Computed values

TASK predicts that Mg4CdZnS6 (P2/m) (at 8 gigapascals) has a reciprocal of the direction-averaged inverse hole effective mass of 0.749 m₀.
DFT-r2SCAN gives Hg5Se4Te (R3m) an atomic volume of 30.8 Å³ per atom.
DFT-HSE06 gives Sr2AuAl (Amm2) a ΔE_f of -0.45 eV/atom.
r2SCAN-L gives Pt2Cu3Ga2 (R3m) ([0001] axis strained uniaxially by +1.5%) a near-Fermi-level density of states (DOS, window half-width ≈ 0.2 eV) of 0.401 states/eV per atom.
DFT-PBEsol predicts that tetrabasic lead sulfate (Pb5SO8) ((001) in-plane biaxial strain of -1%) has a unit cell dimension a of 7.271 angstrom, a lattice parameter b of 11.55 angstrom, a unit-cell edge length c of 11.66 angstrom, a mass per unit volume of 8.111 g/cm^3, a ⟨d_NN⟩ of 1.979 angstrom and a shortest S–X distance (X in the first shell) of 1.491 angstrom. In experiments on Pb5SO8 (P21/c), a = 7.297, b = 11.698, c = 11.498 Å (diffraction, on the paper's own axes). In experiments on unstrained Pb5SO8 (P21/c), the density is 8.15 g/cm³.
DFT-r2SCAN predicts that Co8Mn3FeGa4 (Pm-3m) has a ΔE_f of -0.25 eV/atom.
evGW0@PBEsol gives MgAgAlTe3 (Cm) a calculated E_g of 1.79 eV.
DFT-PBEsol gives Ti8Ge (I4/mmm) ([110] axis strained uniaxially by +1%) a calculated E_g of 0.00 eV.
HSE06+D3 predicts that C6H2B2Cl2O4 (P-1) (at 2 GPa) has an electron effective mass of 1.55 m₀.
optPBE-vdW gives Mn2Pd3Ni (C2/m) ([010] axis strained uniaxially by -2.4%) a magnetic moment of 1.53 μ_B/atom.
DFT-r2SCAN gives Sr6N2BiSb (Fm-3m) a ΔE_f of -1.11 eV/atom.
HSE06+BSE predicts that Pb2FeTaO6 (Pmm2) (+2% uniaxial strain along [001], other dimensions held) (remark: not the ground state) has a BSE refractive index at 589 nm of 2.392.
DFT-PBEsol predicts that Zr5TaSi4 (P4/m) has an atomic volume of 17.7 Å³ per atom.
r2SCAN0 predicts that Ga4AlBAs6 (P3m1) ((11-20) in-plane biaxial strain of +1%) has a calculated lowest direct band-gap energy E_dir of 1.458 eV.
DFT-r2SCAN gives YRu3Si2 (P6/mmm) ((10-10) in-plane biaxial strain of -1%) an E_strained − E_unstrained of 3.465 meV/atom and a direction-averaged in-plane stress σ_ip (positive for tension) of -3.393 GPa.
r2SCAN+D3(BJ) gives C4O2S4 (P21/c) a ΔE_f of -0.23 eV/atom.
HISS gives NbNiSi3 (Cmmm) ([001] axis strained uniaxially by +1.6%) a near-Fermi-level density of states (DOS, window half-width ≈ 0.2 eV) of 0.375 states/eV per atom, an E_strained − E_unstrained of 2.619 meV/atom and a uniaxial normal stress (compression negative) of 3.864 GPa.
DFT-PBEsol predicts that Sn6Ge5Si (P3m1) (-2.4% biaxial strain in the (0001) plane) has a near-Fermi-level density of states (DOS, window half-width ≈ 0.4 eV) of 0.224 states/eV per atom and a direction-averaged in-plane stress σ_ip (positive for tension) of -2.482 GPa.
rSCAN predicts that Zr2CrAg (P4/mmm) (+1% biaxial strain in the (001) plane) has a calculated E_g of 0.00 eV.
r2SCAN+D3(BJ) gives SeOH2 (Pca21) (at 1.5 gigapascals) a calculated E_g of 2.34 eV.
PET-OMat-S (machine-learned potential) predicts that Ag3Cu4 (I4/mmm) (remark: without LO-TO splitting) has a maximum zone-center phonon frequency (no LO-TO splitting) of 220 1/cm.
DFT-HSE06 predicts that Mg7Sn (P-6m2) has a ΔE_f of -0.05 eV/atom.
GW (G₀W₀@r2SCAN) predicts that Al3N2P (Cmc21) has a calculated E_g of 3.94 eV.
PET-OMat-S (machine-learned potential) gives GeS2 (germanium disulfide) (I-42d) ([001] axis strained uniaxially by +3%) an atomic volume of 25.6 Å³ per atom. Measurements on unstrained GeS2 (I-42d) find a volume of 22.88 Å³/atom (diffraction).